How well do first-principles methods describe NiAl2O4 (Fd-3m)?

Density. Calculations give 4.456 g/cm³ with PBEsol and 4.44 g/cm³ with r2SCAN. Measurements give 4.45 g/cm³ (spinel) and 4.52 g/cm³ (spinel, X-ray density).

Band gap. Calculations give 1.51 eV with r2SCAN, 0.00 eV with revPBE and 0.00 eV with PBEsol. Measurements give 3.34 eV (optical gap, spinel, ceramic, 298 K, direct-transition plot, UV-Vis absorption).

Formation energy. Calculations give -2.638 eV/atom with r2SCAN, -2.617 eV/atom with r2SCAN+rVV10, -2.19 eV/atom with AM05, -2.621 eV/atom with vdW-DF2 and -2.334 eV/atom with PBEsol. In the lab it is -459.25 kcal/mol, or -2.845 eV/atom (formation enthalpy, 298 K).

Lattice constant a. Calculations give 8.07 Å with PBEsol and 8.066 Å with r2SCAN. Measurements give 8.066 Å (cubic), 8.048 Å (powder X-ray diffraction) and 8.061 Å (H1_1 (spinel type), diffraction).